GeSi$_{5}$N$_{8}$ (R-3m) by DFT-r2SCAN => lattice parameter along the a axis 5.519 Å, unit-cell parameter c 13.58 Å
TlGa$_{3}$Ge$_{4}$Te$_{4}$ (P1), $\mathrm{Zn_{Ga}}$ (site 2 of 3), 1 in 6 by PBE+D3(BJ) => lattice parameter along the a axis 4.108 Å, cell parameter along the b axis 7.125 Å, unit-cell parameter c 11.78 Å, average of the 4 shortest interatomic distances from the doping site 2.593 Å, per-atom volume change ΔV/V$_{0}$ -1.302 %
GeSiN$_{2}$O (Cm) by DFT-PBE => lattice parameter along the a axis 5.674 Å, cell parameter along the b axis 9.167 Å, unit-cell parameter c 5.034 Å, crystal density 3.672 g cm⁻³, mean distance to the closest neighbouring atom 1.721 Å, lattice angle β of the conventional cell 90.52 deg
CaMn$_{2}$PAs (P3m1) by DFT (LDA) => lattice parameter along the a axis 3.745 Å, unit-cell parameter c 6.737 Å, crystal density 5.191 g cm⁻³, mean distance to the closest neighbouring atom 2.351 Å, minimum interatomic distance 2.177 Å
InScZnO$_{4}$ (R3m) by DFT-PBEsol => lattice parameter along the a axis 3.395 Å, unit-cell parameter c 26.38 Å
Ge3Si (Cm), Ga substituting for Ge (site 6 of 9), 3.7% Ga by DFT-PBE => lattice parameter along the a axis 13.30 Å, cell parameter along the b axis 4.008 Å, unit-cell parameter c 11.40 Å, average of the 4 shortest interatomic distances from the doping site 2.449 Å, per-atom volume change ΔV/V$_{0}$ 0.018 %
HfZrC$_{2}$ (R-3m), $\mathrm{Mo_{Hf}}$, 1 in 7 by DFT-PBE => lattice parameter along the a axis 3.290 Å, unit-cell parameter c 16.13 Å, average of the 6 shortest interatomic distances from the doping site 2.263 Å, per-atom volume change ΔV/V$_{0}$ -1.528 %
Ge$_{3}$N$_{4}$ (I-43d), $\mathrm{Bi_{Ge}}$, 1 in 12 by DFT-PBE => lattice parameter along the a axis 6.983 Å, average of the 4 shortest interatomic distances from the doping site 2.199 Å, per-atom volume change ΔV/V$_{0}$ 4.830 %
In2PSb (P3m1) by DFT-PBE => lattice parameter along the a axis 4.441 Å, unit-cell parameter c 7.333 Å, crystal density 5.069 g cm⁻³, mean distance to the closest neighbouring atom 2.661 Å, average bond length from P to its 4 closest atoms 2.651 Å
GeSi$_{3}$C (P1), $\mathrm{S_{C}}$ (next to 3 Ge and 1 Si), 1 in 6 by DFT-PBEsol => lattice parameter along the a axis 3.716 Å, cell parameter along the b axis 5.024 Å, unit-cell parameter c 9.498 Å, average of the 4 shortest interatomic distances from the doping site 2.419 Å, per-atom volume change ΔV/V$_{0}$ 3.776 %
InGa$_{2}$AlO$_{6}$ (Cm) by DFT-PBE => lattice parameter along the a axis 12.71 Å, cell parameter along the b axis 3.147 Å, unit-cell parameter c 5.939 Å
CdBe$_{3}$SSe$_{3}$ (R3m), $\mathrm{N_{S}}$, 1 in 4 by DFT-PBEsol => lattice parameter along the a axis 7.372 Å, unit-cell parameter c 9.248 Å, average of the 3 shortest interatomic distances from the doping site 1.658 Å, per-atom volume change ΔV/V$_{0}$ -3.265 %
chalcopyrite CuGaSe$_{2}$ (I-42d), $\mathrm{Ni_{Cu}}$, 1 in 8 by DFT-PBE => lattice parameter along the a axis 5.680 Å, unit-cell parameter c 11.29 Å, average of the 4 shortest interatomic distances from the doping site 2.370 Å, per-atom volume change ΔV/V$_{0}$ -0.342 %
AgAl$_{5}$ (C2/m) by DFT-PBE => lattice parameter along the a axis 14.88 Å, cell parameter along the b axis 2.904 Å, unit-cell parameter c 4.908 Å, crystal density 4.018 g cm⁻³, mean distance to the closest neighbouring atom 2.837 Å, lattice angle β of the conventional cell 108.9 deg
Mn$_{2}$AlB$_{2}$ MAB phase by DFT-PBEsol => lattice parameter along the a axis 2.872 Å, cell parameter along the b axis 11.00 Å, unit-cell parameter c 2.799 Å, crystal density 5.956 g cm⁻³, mean distance to the closest neighbouring atom 1.991 Å, minimum interatomic distance 1.736 Å; vs experiment: a = 2.92, b = 11.061, c = 2.896 Å (powder XRD, on the paper's own axes)
CuAlTe$_{2}$ (I-42d) by DFT-PBE => lattice parameter along the a axis 6.103 Å, unit-cell parameter c 12.09 Å; vs experiment: a = 5.976, c = 11.8 Å (chalcopyrite, 298 K)
NaAg$_{2}$ (Fd-3m), $\mathrm{W_{Na}}$, 1 in 8 by DFT-PBE => lattice parameter along the a axis 7.939 Å, average of the 16 shortest interatomic distances from the doping site 3.247 Å, per-atom volume change ΔV/V$_{0}$ -2.939 %
IrCoSi2 (P21) by DFT-PBEsol => lattice parameter along the a axis 4.562 Å, cell parameter along the b axis 4.594 Å, unit-cell parameter c 4.579 Å, crystal density 10.63 g cm⁻³, mean distance to the closest neighbouring atom 2.356 Å, lattice angle β of the conventional cell 90.06 deg
NiAl (R-3m), Co substituting for Ni, 1 in 16 by DFT-PBE => lattice parameter along the a axis 2.730 Å, unit-cell parameter c 11.70 Å, average of the 12 shortest interatomic distances from the doping site 2.613 Å, per-atom volume change ΔV/V$_{0}$ -0.135 %
NbMoS4 (P-6m2), Sb substituting for Mo, 1 in 4 by PBE+D3(BJ) => lattice parameter along the a axis 3.305 Å, unit-cell parameter c 11.85 Å, average of the 6 shortest interatomic distances from the doping site 2.566 Å, per-atom volume change ΔV/V$_{0}$ 4.218 %
SiGe (Imm2), $\mathrm{P_{Ge}}$, under +1.2% of biaxial strain in the (110) plane, 1 in 16 by DFT-PBEsol => lattice parameter along the a axis 3.881 Å, cell parameter along the b axis 3.963 Å, unit-cell parameter c 5.604 Å, average of the 4 shortest interatomic distances from the doping site 2.356 Å, per-atom volume change ΔV/V$_{0}$ -0.819 %
HfZr$_{2}$CN$_{2}$ (Imm2) by DFT-PBE => lattice parameter along the a axis 3.264 Å, cell parameter along the b axis 4.608 Å, unit-cell parameter c 9.810 Å, crystal density 9.024 g cm⁻³, mean distance to the closest neighbouring atom 2.294 Å, minimum interatomic distance 2.275 Å
Pb$_{2}$WO$_{5}$ (C2/m) by DFT-r2SCAN => lattice parameter along the a axis 14.28 Å, cell parameter along the b axis 5.835 Å, unit-cell parameter c 7.382 Å; vs experiment: a = 14.213, b = 5.801, c = 7.348 Å (single crystal, 297 K, single-crystal X-ray diffraction, on the paper's own axes)
Li$_{3}$Mg$_{2}$ (C2/m) by DFT-PBE => lattice parameter along the a axis 14.35 Å, cell parameter along the b axis 4.803 Å, unit-cell parameter c 3.028 Å, crystal density 1.113 g cm⁻³, mean distance to the closest neighbouring atom 2.938 Å, lattice angle β of the conventional cell 97.06 deg